How well do first-principles methods describe PdH (Fm-3m)?

### Debye temperature
| source | value | notes |
|---|---|---|
| r²SCAN | 315 K | calculated |
| lab | 220 K | - |

### Band gap
| source | value | notes |
|---|---|---|
| WC | 0.00 eV | calculated |
| r2SCAN+rVV10 | 0.00 eV | calculated |
| AM05 | 0.00 eV | calculated |
| GGA-PBEsol | 0.00 eV | calculated |
| r²SCAN | 0.00 eV | calculated |
| GGA-PBE | 0.00 eV | calculated |
| lab | 0 eV | a metal, no gap |

### Lattice constant a
| source | value | notes |
|---|---|---|
| GGA-PBE | 4.132 Å | calculated |
| r2SCAN+D3 | 4.077 Å | calculated |
| HSE | 4.091 Å | calculated |
| B3LYP | 4.167 Å | calculated |
| BLYP | 4.216 Å | calculated |
| r²SCAN | 4.102 Å | calculated |
| optB88-vdW | 4.137 Å | calculated |
| DFT-LDA | 4.04 Å | calculated |
| PBE0 | 4.093 Å | calculated |
| OFR2 | 4.081 Å | calculated |
| HSE06+D3 | 4.029 Å | calculated |
| revPBE | 4.155 Å | calculated |
| GGA-PBEsol | 4.072 Å | calculated |
| HSEsol | 4.053 Å | calculated |
| lab | 4.095 Å | powder, 100 K, X-ray diffraction |

### Cohesive energy
| source | value | notes |
|---|---|---|
| the RPA on formation and cohesion (on PBE's orbitals) | 2.95 eV/atom | calculated |
| r²SCAN | 3.28 eV/atom | calculated |
| the RPA on formation and cohesion (on PBEsol's orbitals) | 2.94 eV/atom | calculated |
| r2SCAN+rVV10 | 3.47 eV/atom | calculated |
| GGA-PBE | 3.05 eV/atom | calculated |
| lab | 3.29 eV per atom | - |